{"formula": "edgarbaileyite (Hg6Si2O7)", "case": "+1% strain applied along the [010] axis", "xc": "DFT (PBEsol)", "a [Å]": 11.78, "lattice constant b [Å]": 7.694, "c lattice constant [Å]": 5.998, "crystal density [g/cm3]": 8.991, "mean distance to the closest neighbouring atom [Å]": 1.838, "distance from silicon to the closest atom in its first coordination shell [Å]": 1.624, "experimental value": "Hg6Si2O7 (C2/m): a = 11.725, b = 7.698, c = 5.967 Å (Guinier X-ray powder diffraction, on the paper's own axes); unstrained Hg6Si2O7 (edgarbaileyite, C2/m): density = 9.4 g/cm³ (directly measured)"}
{"formula": "SnSi5Ge6", "sg": "P3m1", "xc": "DFT (r2SCAN)", "a [Å]": 3.972, "c lattice constant [Å]": 19.76, "crystal density [g/cm3]": 4.273, "mean distance to the closest neighbouring atom [Å]": 2.420, "distance from tin to the closest atom in its first coordination shell [Å]": 2.541, "longest Sn–neighbour distance in the first coordination sphere [Å]": 2.639}
{"formula": "InGa7P5As3", "sg": "Cm", "case": "-1% strain applied along the [010] axis", "xc": "DFT (PBE)", "a [Å]": 26.25, "lattice constant b [Å]": 3.955, "c lattice constant [Å]": 6.944, "crystal density [g/cm3]": 4.545, "mean distance to the closest neighbouring atom [Å]": 2.410, "distance from arsenic to the closest atom in its first coordination shell [Å]": 2.467}
{"formula": "Co2Ni", "sg": "P-3m1", "xc": "DFT (r2SCAN)", "a [Å]": 2.464, "c lattice constant [Å]": 6.062, "crystal density [g/cm3]": 9.202, "mean distance to the closest neighbouring atom [Å]": 2.452}
{"formula": "HgAlO2", "sg": "R-3m", "xc": "DFT (PBEsol)", "a [Å]": 2.883, "c lattice constant [Å]": 19.30, "crystal density [g/cm3]": 9.311, "mean distance to the closest neighbouring atom [Å]": 2.142}
{"formula": "Cd5S2SeTe2", "sg": "R3m", "case": "-1.5% uniaxial strain along [0001]", "xc": "DFT (r2SCAN)", "a [Å]": 4.402, "c lattice constant [Å]": 53.02, "crystal density [g/cm3]": 5.377, "mean distance to the closest neighbouring atom [Å]": 2.620, "distance from cadmium to the closest atom in its first coordination shell [Å]": 2.529, "longest Cd–neighbour distance in the first coordination sphere [Å]": 2.821}
{"formula": "TiVMoN3", "sg": "P3m1", "case": "at 4 GPa", "xc": "DFT (PBEsol)", "a [Å]": 2.908, "c lattice constant [Å]": 7.444, "crystal density [g/cm3]": 7.211, "mean distance to the closest neighbouring atom [Å]": 2.063, "distance from vanadium to the closest atom in its first coordination shell [Å]": 2.008, "longest V–neighbour distance in the first coordination sphere [Å]": 2.082}
{"formula": "GeSi4C", "sg": "P3m1", "xc": "DFT (PBEsol)", "a [Å]": 3.611, "c lattice constant [Å]": 9.055, "crystal density [g/cm3]": 3.199, "mean distance to the closest neighbouring atom [Å]": 2.135, "distance from silicon to the closest atom in its first coordination shell [Å]": 1.903, "longest Si–neighbour distance in the first coordination sphere [Å]": 2.377}
{"formula": "NbW2ReS8", "sg": "Pmm2", "xc": "rev-vdW-DF2", "a [Å]": 3.181, "lattice constant b [Å]": 12.41, "c lattice constant [Å]": 5.513, "crystal density [g/cm3]": 6.893, "mean distance to the closest neighbouring atom [Å]": 2.413}
{"formula": "Hg2ZnTe3", "sg": "C2", "xc": "DFT (PBE)", "a [Å]": 7.519, "lattice constant b [Å]": 4.915, "c lattice constant [Å]": 10.36, "crystal density [g/cm3]": 7.390, "mean distance to the closest neighbouring atom [Å]": 2.710, "angle between the a and c axes of the conventional cell [deg]": 94.31}
{"formula": "Ge3Si2C", "sg": "Imm2", "case": "under an applied pressure of 10 GPa", "xc": "DFT (PBEsol)", "a [Å]": 3.510, "lattice constant b [Å]": 3.603, "c lattice constant [Å]": 15.36, "crystal density [g/cm3]": 4.891, "mean distance to the closest neighbouring atom [Å]": 2.139, "distance from silicon to the closest atom in its first coordination shell [Å]": 1.973}
{"formula": "Ni2MnGa", "sg": "I4/mmm", "xc": "DFT (PBEsol)", "a [Å]": 3.731, "c lattice constant [Å]": 6.663, "crystal density [g/cm3]": 8.667, "mean distance to the closest neighbouring atom [Å]": 2.501, "distance from nickel to the closest atom in its first coordination shell [Å]": 2.501, "longest Ni–neighbour distance in the first coordination sphere [Å]": 2.638, "experimental value": "a = 3.852, c = 6.58 Å (non-modulated tetragonal martensite); Ni2MnGa (cubic austenite, Fm-3m): density = 8.1 g/cm³ (single crystal, composition close to stoichiometric)"}
{"formula": "AlB2-type HfB2", "case": "+1.6% strain applied along the [0001] axis", "xc": "DFT (r2SCAN)", "a [Å]": 3.125, "c lattice constant [Å]": 3.533, "crystal density [g/cm3]": 11.12, "mean distance to the closest neighbouring atom [Å]": 2.045, "distance from hafnium to the closest atom in its first coordination shell [Å]": 2.525, "longest Hf–neighbour distance in the first coordination sphere [Å]": 2.525, "experimental value": "unstrained HfB2 (ZrB2 type, hexagonal, P6/mmm): a = 3.141, c = 3.47 Å (X-ray diffraction); unstrained HfB2 (hexagonal, P6/mmm): density = 11.2 g/cm³ (theoretical density)"}
{"formula": "Sc3P2", "sg": "P4/m", "case": "-0.5% equibiaxial strain in (001)", "xc": "DFT (PBE)", "a [Å]": 10.06, "c lattice constant [Å]": 3.775, "crystal density [g/cm3]": 3.423, "mean distance to the closest neighbouring atom [Å]": 2.613, "distance from scandium to the closest atom in its first coordination shell [Å]": 2.554, "longest Sc–neighbour distance in the first coordination sphere [Å]": 3.047}
{"formula": "Al2InGaO6", "sg": "R3", "case": "-2% equibiaxial strain in (0001)", "xc": "DFT (PBE)", "a [Å]": 4.968, "c lattice constant [Å]": 13.67, "crystal density [g/cm3]": 5.704, "mean distance to the closest neighbouring atom [Å]": 1.905, "distance from aluminum to the closest atom in its first coordination shell [Å]": 1.867, "longest Al–neighbour distance in the first coordination sphere [Å]": 1.997}
{"formula": "MoTe4Br", "sg": "P-1", "case": "under an applied pressure of 1 GPa", "xc": "r2SCAN+D3(BJ)", "a [Å]": 6.811, "lattice constant b [Å]": 7.731, "c lattice constant [Å]": 7.758, "crystal density [g/cm3]": 6.499, "mean distance to the closest neighbouring atom [Å]": 2.752, "distance from bromine to the closest atom in its first coordination shell [Å]": 2.947}